A (100) slab of HfSi2 in Fddd (5.0 Å film) was studied in GGA-PBEsol, where its density of states within about 0.2 eV of the Fermi level equals 0.442 states/eV per atom.

Within rev-vdW-DF2, MnTiS2Br2 in Pmm2 is found to have a volume of 21.9 Å³ per atom.

A (110) slab of rock-salt LiCl (16.1 Å film) was studied in GGA-PBEsol (remark: doubtful), where its mean distance to the nearest neighbour equals 2.454 Å and its shortest distance between two atoms equals 2.350 Å.

A (10-10) slab of ZrMoP in P-62m (6.0 Å film) was studied in GGA-PBE, where its work function equals 3.38 eV.

Within GGA-PBE, a (010) slab of FeCoB in Pbcm (10.1 Å film) is found to have a density of states within about 0.2 eV of the Fermi level of 0.953 states/eV per atom, a spin polarisation near the Fermi level of -47.55 % and a largest spin moment on one atom of 2.639 μB.

Within GGA-PBE, the neutral C interstitial (C_{i}) in PdCrO2 in R-3m (28-atom cell, from the pure elements) (remark: not the ground state) is found to have a defect formation energy of 2.65 eV.

Ge2Si7C3 in Cm was studied in r²SCAN, where its lattice constant a equals 12.98 Å, its lattice constant b equals 3.465 Å and its lattice constant c equals 8.562 Å.

Within HSE, a free-standing 2D crystal of ScVAs2Br2 in Pm (1 layer) (remark: doubtful) is found to have an electron affinity of 4.18 eV.

A (010) slab of TiSi2-type TiGe2 (10.7 Å film) was studied in r²SCAN, where its density of states within about 0.2 eV of the Fermi level equals 0.469 states/eV per atom.

Within LDA (VWN), a free-standing 2D crystal of Sb2Se2Te in R3m (1 layer) is found to have a computed smallest direct gap of 0.937 eV.

Within r²SCAN, a neutral vacant Pb site (Va_{Pb}) in PbCl2 in Fm-3m (24-atom cell, Cl-rich) is found to have a defect formation energy of 2.09 eV.

Within revTPSS, substitutional Ga on the Si site (Ga_{Si}) in ZrSiC2 in R3m (1 in 7) (remark: doubtful: it includes the strain energy of another functional's geometry) is found to have a substitution energy of 1.54 eV.

Within GGA-PBE, substitutional Ta on the Zr site (Ta_{Zr}) in Hf3ZrO8 in P-4m2 (1 in 4) is found to have a computed widest gap near the Fermi level of 3.930 eV and a computed gap between filled and empty levels of 0.000 eV.

A (111) slab of fluorite-type PbF2 (13.6 Å film) was studied in LDA (remark: doubtful: it includes the strain energy of another functional's geometry), where its surface energy equals 0.34 J/m².

Within PBE+D3(BJ), neutral antisite S on the Se sublattice (S_{Se}) in HfReS2Se2 in P-6m2 (24-atom cell, from the pure elements) is found to have a defect formation energy of -0.67 eV.

HfO2 in P42/nmc was studied in SevenNet-0 (machine-learned potential), where its volume equals 11.3 Å³ per atom. Measurements on HfO2 (P21/c) find a volume of 11.53 Å³/atom (diffraction).

A (11-20) slab of CdHgS2 in P3m1 (8.3 Å film) was studied in HSE06@PBE, where its ionization potential equals 6.54 eV.

BaZrS3 in P3m1 was studied in PET-OMat-S (machine-learned potential), where its volume equals 25.9 Å³ per atom.

A free-standing 2D crystal of SnSSe in Cm (1 layer) was studied in r2SCAN+D3(BJ) (remark: doubtful), where its electron affinity equals 5.21 eV.

Within PET-MAD-S 1.6 (machine-learned potential), neutral antisite Al on the In sublattice (Al_{In}) (4-fold site) in In2GaAlO6 in Cm (30-atom cell, from the pure elements) is found to have a defect formation energy of -4.50 eV.

Within GGA-PBEsol, neutral antisite Ge on the Si sublattice (Ge_{Si}) in Sn3SiGe4 in P3m1 (32-atom cell, from the pure elements) (remark: doubtful) is found to have a defect formation energy of -0.16 eV.

Within r²SCAN, a free-standing 2D crystal of InSbSe3 is found to have a density of states within about 0.4 eV of the Fermi level of 0.175 states/eV per atom.

W6C5 in C2/m was studied in PET-OMat-S (machine-learned potential), where its lowest optical phonon at the zone centre (negative if imaginary) equals 96.17 cm⁻¹.

A (001) slab of Mg3Zn2O5 in Immm (22.7 Å film) was studied in r²SCAN, where its electron affinity equals 4.09 eV.

A (11-20) slab of Ga3AlP3As in R3m (7.8 Å film) was studied in GGA-PBEsol, where its mean distance to the nearest neighbour equals 2.347 Å, its distance between the film's outermost nuclei equals 6.632 Å and its shortest distance between two atoms equals 2.319 Å.

Within r2SCAN+D3(BJ), substitutional Sb on the Ta site (Sb_{Ta}) in TaWS3Te in P3m1 (1 in 4) is found to have a substitution energy of 4.54 eV.

Within PET-MAD-S 1.6 (machine-learned potential), Re2MoO9 in P-3m1 is found to have a volume of 13.3 Å³ per atom.

Within GGA-PBEsol, substitutional Bi on the Ge site (Bi_{Ge}) (site 3 of 3) in Ge3Si in C2/m (4.17% Bi) is found to have a lattice constant a of 13.33 Å, a lattice constant b of 4.000 Å, a lattice constant c of 6.954 Å, a mean distance from the doped site to its 4 nearest neighbours of 2.701 Å and a change in volume per atom of 2.857 %.

Within WC, In2GaAl2P5 in Cm is found to have a mean electron mass of 0.33 electron masses.

Within LDA, a free-standing 2D crystal of FeCoP2S6 in C2 (2 layers) is found to have a net moment of 0.52 μB per atom.

Within PBE+D2, a free-standing 2D crystal of InGaS2 in P3m1 (2 layers) is found to have an ionization potential of 6.23 eV.

A (010) slab of SnGe2SeTe2 in P3m1 (4.2 Å film) was studied in vdW-DF, where its electron affinity equals 3.89 eV.